{"formula": "La5Ge3", "sg": "P63/mcm", "xc": "DFT (PBE)", "volume [Å³ per atom]": 31}
{"formula": "C15 GdFe2", "sg": "Fd-3m", "xc": "DFT (r2SCAN)", "volume [Å³ per atom]": 17}
{"formula": "WAl4", "sg": "Cm", "xc": "r2SCAN+D3", "volume [Å³ per atom]": 16}
{"formula": "Zn2In2S5", "sg": "R3m", "experimental value": "volume 22.00 Å³/atom (diffraction)", "xc": "r2SCAN0", "volume [Å³ per atom]": 22}
{"formula": "YTe3", "sg": "Cmcm", "xc": "DFT (r2SCAN)", "volume [Å³ per atom]": 31}
{"formula": "C14 TiCr2", "sg": "P63/mmc", "experimental value": "volume 14.05 Å³/atom (diffraction)", "xc": "B3LYP", "volume [Å³ per atom]": 14}
{"formula": "TlTiO(PO4)", "sg": "Pna21", "experimental value": "volume 13.72 Å³/atom (293 K, diffraction)", "xc": "B3LYP", "volume [Å³ per atom]": 14}
{"formula": "parawollastonite-type CdSiO3", "experimental value": "volume 12.62 Å³/atom (293 K, diffraction)", "xc": "HSE06+D3", "volume [Å³ per atom]": 12}
{"formula": "β-pyrochlore KOs2O6", "experimental value": "volume 14.25 Å³/atom (diffraction)", "xc": "BLYP", "volume [Å³ per atom]": 15}
{"formula": "double perovskite Sr2InNbO6", "sg": "P21/c", "experimental value": "volume 13.35 Å³/atom (diffraction)", "xc": "RPBE", "volume [Å³ per atom]": 14}
{"formula": "skutterudite CoAs3", "sg": "Im-3", "experimental value": "volume 17.26 Å³/atom (diffraction)", "xc": "DFT (r2SCAN)", "volume [Å³ per atom]": 17}
{"formula": "Ba3Ho2P4S16", "sg": "Pbcn", "experimental value": "volume 24.58 Å³/atom (293 K, diffraction)", "xc": "DFT (r2SCAN)", "volume [Å³ per atom]": 25}
{"formula": "CaSi2B2O8", "sg": "Pnma", "experimental value": "volume 10.46 Å³/atom (diffraction)", "xc": "PBE+D3", "volume [Å³ per atom]": 11}
{"formula": "La2O2Te", "sg": "I4/mmm", "experimental value": "volume 22.13 Å³/atom (diffraction)", "xc": "revPBE+D3", "volume [Å³ per atom]": 22}
{"formula": "Ca2N", "sg": "R-3m", "experimental value": "volume 24.02 Å³/atom (298 K, diffraction)", "xc": "r2SCAN+D4", "volume [Å³ per atom]": 24}
{"formula": "Th3P4-type La3Te4", "experimental value": "volume 31.79 Å³/atom (diffraction)", "xc": "MS2", "volume [Å³ per atom]": 31}
{"formula": "Ba2Cu3O4Cl2", "sg": "I4/mmm", "experimental value": "volume 19.10 Å³/atom (diffraction)", "xc": "r2SCAN+rVV10", "volume [Å³ per atom]": 19}
{"formula": "CsDyCdSe3", "sg": "Cmcm", "experimental value": "volume 31.00 Å³/atom (153 K, diffraction)", "xc": "vdW-DF2", "volume [Å³ per atom]": 34}
{"formula": "ZrIrSn", "sg": "P-62c", "experimental value": "ZrIrSn (P-62m): volume 18.88 Å³/atom (diffraction)", "xc": "HSE06+D3", "volume [Å³ per atom]": 18}
{"formula": "Co3Sn2S2", "sg": "R-3m", "experimental value": "volume 15.54 Å³/atom (diffraction)", "xc": "optB86b-vdW", "volume [Å³ per atom]": 15}
{"formula": "SnF4", "sg": "I4/mmm", "experimental value": "volume 13.01 Å³/atom (diffraction)", "xc": "PET-OMATPES (a learned potential that was trained on r2SCAN), at its own relaxed structure and not DFT's", "volume [Å³ per atom]": 13}
{"formula": "Co2B", "sg": "I4/mcm", "experimental value": "volume 8.85 Å³/atom (diffraction)", "xc": "BEEF-vdW", "volume [Å³ per atom]": 9}
{"formula": "α-BaZn2As2", "experimental value": "volume 23.19 Å³/atom (diffraction)", "xc": "RPBE", "volume [Å³ per atom]": 25}
{"formula": "CsInTe2", "sg": "C2/c", "experimental value": "volume 42.56 Å³/atom (293 K, diffraction)", "xc": "HSEsol", "volume [Å³ per atom]": 42}
{"formula": "2-MnP4", "sg": "P-1", "experimental value": "volume 14.61 Å³/atom (diffraction)", "xc": "RPBE", "volume [Å³ per atom]": 15}
{"formula": "Ti2AlN", "sg": "P63/mmc", "xc": "hybrid DFT (HSE06)", "volume [Å³ per atom]": 13}
{"formula": "rock-salt LaTe", "experimental value": "volume 33.32 Å³/atom (diffraction)", "xc": "SCAN", "volume [Å³ per atom]": 34}
{"formula": "Cd4As2Br3", "sg": "Pa-3", "experimental value": "volume 27.95 Å³/atom (150 K, diffraction)", "xc": "DFT (LDA)", "volume [Å³ per atom]": 27}
{"formula": "CdGeP2 chalcopyrite", "experimental value": "volume 22.15 Å³/atom (diffraction)", "xc": "DFT (r2SCAN)", "volume [Å³ per atom]": 22}
{"formula": "KSbSe2", "sg": "P-1", "experimental value": "volume 30.48 Å³/atom (diffraction)", "xc": "DFT (PBEsol)", "volume [Å³ per atom]": 30}
{"formula": "FeGe(OH)6", "sg": "P1", "xc": "revPBE", "volume [Å³ per atom]": 8}
{"formula": "LuAg2", "sg": "I4/mmm", "xc": "rVV10", "volume [Å³ per atom]": 21}